Simulation summary

CoNi in No. 59, (001) slab, 17.1 Å thick film by PBEsol => near-Fermi-level density of states (DOS, window half-width ≈ 0.2 eV) 1.164 states/eV per atom, spin polarization near EF -73.75 %, largest local spin magnetic moment μ_spin 1.944 Bohr magnetons
Li3AgAuF5 in No. 44 by PBEsol => atomic volume 10.3 A^3/atom
B2NAs in C2/m by r2SCAN => calculated bandgap energy 0.00 eV
ordered NaCl0.6I0.4 in No. 12 by PBEsol => calculated Eg (direct) 3.378 eV
VAl in No. 187 by LDA => near-Fermi-level density of states (DOS, window half-width ≈ 0.4 eV) 0.817 states/eV per atom
cubic zirconium(III) nitride, (001) slab, 9.2 Å thick film by vdW-DF => near-Fermi-level density of states (DOS, window half-width ≈ 0.2 eV) 0.428 states/eV per atom
MgSc in P4/mmm by PBE (remark: doubtful: it includes the strain energy of another functional's geometry) => mixing energy relative to Sc and Mg in the P63/mmc structure -41.24 meV atom⁻¹
rutile iridium(IV) oxide, (110) slab, 6.3 Å thick film by PBE => near-Fermi-level density of states (DOS, window half-width ≈ 0.2 eV) 0.660 states/eV per atom
In3AlGa2Sb6 in No. 5 by PBE+D3(BJ) (remark: doubtful: it includes the strain energy of another functional's geometry) => formation energy -0.07 eV atom⁻¹
tantalum heminitride in No. 164, P substituting for N, on 1 of 9 sublattice sites by PBEsol => substitution energy 3.10 eV
TiVSi4 in No. 38, (010) slab, 5.2 Å thick film by PBE => near-Fermi-level density of states (DOS, window half-width ≈ 0.2 eV) 0.711 states/eV per atom
Al5PAs3Sb in R3m, neutral Sb-on-Al antisite (site 5 of 5), 70-atom cell, from the pure elements by TPSS (remark: doubtful: it includes the strain energy of another functional's geometry) => energy of formation 2.63 eV
Mg2Zn2CdO5 in Cm by MACE-MPA-0 (machine-learned potential) => Voigt–Reuss–Hill shear modulus 36.05 GPa, VRH Young's modulus 97.31 GPa, max. Γ phonon freq. (computed cell) 536.6 1/cm, ΔE_mix vs. Cm Mg2Zn3O5 and Cm Mg2Cd3O5 5.500 meV atom⁻¹
AlVSe4 in No. 10, 2D sheet, number of layers: 1 by PBE+D3(BJ) => formation energy -0.49 eV atom⁻¹
lithium metaniobate in No. 12 by PBE => atomic volume 12.5 A^3/atom; vs experiment: LiNbO3 (R3c): volume = 10.61 Å³/atom (293 K, diffraction)
boron nitride in No. 42, 2D sheet, 3-layer by LDA => calculated Eg (direct) 4.026 eV; vs experiment: BN (hexagonal (layered), P63/mmc): smallest direct gap = 6.42 eV (film, 300 K, photocurrent excitation spectroscopy)